Calculated properties

With DFT-PBEsol, we obtain for MnNi6 [C2/m, No. 12] a mass density of 9.135 g/cc, a ⟨dNN⟩ of 2.433 angstrom, a cell length a of 10.70 angstrom, a b lattice parameter of 2.468 angstrom, a unit cell dimension c of 6.032 angstrom and an angle β between the conventional lattice vectors a and c of 111.7 degrees. As measured, CO2 (Pa-3) at ambient pressure has a volume of 14.82 Å³/atom (150 K, diffraction). With PET-MAD-S 1.6+D3(BJ) (machine-learned potential), we obtain for carbon dioxide [R-3c, No. 167] (under 2 GPa) a V/N of 12.4 Å³/atom. Calculations on Li2TlCl5 [I4mm, No. 107] with DFT-PBEsol yield a lowest ω_opt(Γ) (< 0 if imaginary) of -32.60 1/cm, a photon energy at which the absorption coefficient reaches 10 μm⁻¹ of 2.970 eV, a power reflection coefficient at 589 nm of 8.651 %, a refractive index at 589 nm of 1.833, an imaginary refractive index (589 nm) of 0.001 and a refractive index at 193 nm of 1.833. Calculations on V7Sn [I4/mmm, No. 139] with DFT-PBEsol yield a second-order elastic constant C33 of 267.4 GPa, a second-order elastic constant C44 of 49.40 GPa, a Poisson's ratio (Hill) of 0.358, a longitudinal sound velocity vl (polycrystalline) of 6.064 km s⁻¹, a shear sound speed (polycrystalline) of 2.850 km s⁻¹ and a θD^el of 397.2 K. Calculations on Ba2ZnAsBi [P21/m] (-1% biaxial strain in the (010) plane) with DFT-r2SCAN yield a V/N of 35.8 Å³/atom. Calculations on magnesium dicarbide [C2/m, No. 12] with DFT-r2SCAN yield a V/N of 12.0 Å³/atom. With N12, we obtain for SrHSeBr [P63mc, No. 186] a static dielectric constant κ of 9.2. Calculations on CdZn5Se4Te2 [P31m, No. 157] with DFT-HSE06 yield a calculated band-gap energy of 1.87 eV. With vdW-DF2, we obtain for BaSrLi2S2F2 [P4mm, No. 99] a V/N of 19.8 Å³/atom. With DFT-PBEsol, we obtain for Co3Si [P63/mmc, No. 194] a net magnetization of 0.72 μB per atom. Calculations on Pt3Pd2In [Fddd, No. 70] with PET-OMAD-S (machine-learned potential) yield a formation energy per atom of -0.30 eV per atom. With DFT-r2SCAN, we obtain for L11 PtCu (uniaxial [11-20] strain of -1%) a density of states within about 0.2 eV of the Fermi energy of 0.386 states/eV per atom, a ⟨vF⟩ of 8.125 10⁵ m/s, a strain-induced change in total energy of 1.289 meV/atom and a σ (uniaxial, tension positive) of -2.838 GPa. With DFT-r2SCAN, we obtain for V6MnCo [Cmmm, No. 65] (P4/mmm ordering) a density of states within about 0.4 eV of the Fermi energy of 0.841 states/eV per atom. With vdW-DF-cx, we obtain for SnTi2Se6 [C2/m, No. 12] a density of states within about 0.2 eV of the Fermi energy of 0.225 states/eV per atom. With DFT-HSE06, we obtain for CsBe4As3 [P4/mmm, No. 123] a calculated smallest valence-to-conduction band gap at the same k-point of 1.361 eV and a direction-averaged hole mass mh (harmonic mean) of 0.272 m_e. With PET-OMat-S (machine-learned potential), we obtain for PdAgZnAl [F-43m, No. 216] (using the PdAgZnIn cell parameters) a bulk modulus K of 60 GPa.